Task: estimate the PET-OMat-S (machine-learned potential) result for the Pt-Pd compound PtPd2 (#63) (-3% uniaxial strain along [001]) (remark: without LO-TO splitting).
Answer: highest zone-center phonon frequency 209 cm-1

Task: estimate the r²SCAN result for B2Ga2Al3Sb7 (R3m) (remark: without LO-TO splitting).
Answer: highest zone-center phonon frequency 534 cm-1

Q: What does GGA-PBEsol give for the Zn-Al compound Zn7Al (#187) (remark: without LO-TO splitting)?
A: The highest zone-center phonon frequency is 315 cm-1.

Q: What does PET-MAD-S 1.6 (machine-learned potential) give for Ti3SiN2 (#194) (remark: without LO-TO splitting)?
A: The highest zone-center phonon frequency is 560 cm-1.

Measurements on unstrained BaWO4 (I41/a) find a highest zone-centre phonon of 925 cm⁻¹ (spontaneous Raman).
Task: estimate the GGA-PBEsol result for scheelite-type BaWO4 (#88) (+3% biaxial strain in the (001) plane) (remark: without LO-TO splitting).
Answer: highest zone-center phonon frequency 911 cm-1

Q: What does PET-OMat-S (machine-learned potential) give for CaCo2Si2 (I4/mmm) (remark: without LO-TO splitting)?
A: The highest zone-center phonon frequency is 382 cm-1.

Q: What does GGA-PBEsol give for SrSF (C2/m) (remark: without LO-TO splitting)?
A: The highest zone-center phonon frequency is 505 cm-1.

Task: estimate the r²SCAN result for ordered Cs0.5RbNa1.5P (#166) (on the lattice of CsRb2Na3As2) (remark: without LO-TO splitting).
Answer: highest zone-center phonon frequency 290 cm-1

Task: estimate the r²SCAN result for the hafnium titanium nitride HfTi2N2 (#71) (at 2.5 GPa) (remark: without LO-TO splitting).
Answer: highest zone-center phonon frequency 615 cm-1

Q: What does r²SCAN give for InGa4PBi4 (#160) (on the lattice of InGa4PSb4) (remark: without LO-TO splitting)?
A: The highest zone-center phonon frequency is 327 cm-1.

Task: estimate the PET-MAD-S 1.6+D3(BJ) (machine-learned potential) result for the yttrium silver selenide YAgSe2 (#156) (remark: without LO-TO splitting).
Answer: highest zone-center phonon frequency 215 cm-1

When unstrained CuSO4 (Pnma) is measured, the highest zone-centre phonon is 1195 cm⁻¹ (powder, Raman).
Q: What does MACE-MPA-0 (machine-learned potential) give for CuSO4 (#82) (on the lattice of AgSO4) (remark: doubtful: it relaxed to a cell whose proportions differ from the given one's by over 8%; without LO-TO splitting)?
A: The highest zone-center phonon frequency is 942 cm-1.

Q: What does MACE-MPA-0 (machine-learned potential) give for the Zr-Fe-Rh-Ga compound ZrFeRhGa (#216) (remark: without LO-TO splitting)?
A: The highest zone-center phonon frequency is 199 cm-1.

Q: What does HSE06+D3 give for the calcium magnesium bismuth chloride CaMgBiCl (#166) (remark: without LO-TO splitting)?
A: The highest zone-center phonon frequency is 256 cm-1.

Q: What does vdW-DF-cx give for the vanadium ruthenium silicide VRu2Si (#225) (remark: not the ground state; without LO-TO splitting)?
A: The highest zone-center phonon frequency is 307 cm-1.

Q: What does GGA-PBEsol give for the Sr-Cu-Sn compound Sr2CuSn3 (#8) (remark: without LO-TO splitting)?
A: The highest zone-center phonon frequency is 174 cm-1.

Task: estimate the GGA-PBEsol result for the Nb-Rh-Al compound NbRhAl2 (#123) (remark: without LO-TO splitting).
Answer: highest zone-center phonon frequency 379 cm-1

Task: estimate the LDA result for ordered Al0.5Ga0.5OCl (#25) (remark: without LO-TO splitting).
Answer: highest zone-center phonon frequency 782 cm-1

Q: What does r²SCAN give for ordered Ge0.7Si0.3 (#160) (remark: without LO-TO splitting)?
A: The highest zone-center phonon frequency is 473 cm-1.

Q: What does GGA-PBEsol give for the lead tin telluride PbSn2Te3 (#71) (remark: without LO-TO splitting)?
A: The highest zone-center phonon frequency is 113 cm-1.

Q: What does r²SCAN give for the Ta-Ni compound Ta3Ni2 (#139) (remark: without LO-TO splitting)?
A: The highest zone-center phonon frequency is 223 cm-1.

Task: estimate the HSE12s result for wurtzite MgTe (#186) (remark: without LO-TO splitting).
Answer: highest zone-center phonon frequency 266 cm-1

Q: What does HISS give for InHCl (I4/mmm) (at 6 GPa) (remark: without LO-TO splitting)?
A: The highest zone-center phonon frequency is 4400 cm-1.

Task: estimate the GGA-PBEsol result for WInO4 (P21/c) (-2.4% uniaxial strain along [100]) (remark: without LO-TO splitting).
Answer: highest zone-center phonon frequency 767 cm-1